First-principles data

- K₄ZnBi₂ [C222₁, No. 20]: DFT-PBEsol volume 40 Å³ per atom; vs expt.: volume = 40.82 Å³/atom (293 K, diffraction)
- NiIrCo [P3m1, No. 156]: SevenNet-0 (machine-learned potential) volume 12 Å³ per atom
- SrAgSF [P4/nmm, No. 129]: PBEsol+D3(BJ) volume 17 Å³ per atom
- RbCuVN₂ [P4̄m2, No. 115]: PET-OMat-S (machine-learned potential) volume 16 Å³ per atom
- Ta₃Nb₂C₅ [C2/m, No. 12]: PET-OMAD-S (machine-learned potential) volume 11 Å³ per atom
- TmMn2C2 [Fddd]: DFT-PBE volume 11 Å³ per atom
- gamma-GaSe [R3m], -2% biaxial strain in the (0001) plane: PET-OMAD-S+D3(BJ) (machine-learned potential) volume 22 Å³ per atom; vs expt.: unstrained GaSe (P63/mmc): volume = 24.13 Å³/atom (diffraction)
- PbFeO₂ [P4/mmm, No. 123]: PET-OMat-S (machine-learned potential) volume 15 Å³ per atom
- Na3Li3P2 [P3m1]: DFT-PBE volume 19 Å³ per atom
- Ga₅P₄Sb [I4̄m2, No. 119]: PET-OMAD-S (machine-learned potential) volume 22 Å³ per atom
- MgZn3O4 [P4/mmm]: DFT-PBEsol volume 10 Å³ per atom
- FeYAsS [P4/nmm, No. 129], ferromagnetic: DFT-PBE volume 20 Å³ per atom
- SrIn₂Ag [P4/mmm, No. 123]: DFT-PBEsol volume 25 Å³ per atom
- LaYN₂ [P4/mmm, No. 123]: PET-OMAD-S (machine-learned potential) volume 16 Å³ per atom
- SnSi₂O₆ [C2, No. 5], at 8 gigapascals: SevenNet-0 (machine-learned potential) (remark: doubtful: it relaxed to a cell whose proportions differ from the given one's by over 8%) volume 12 Å³ per atom
- Ta₅CN₄ [R3̄m, No. 166], at 3 gigapascals: DFT-PBEsol volume 11 Å³ per atom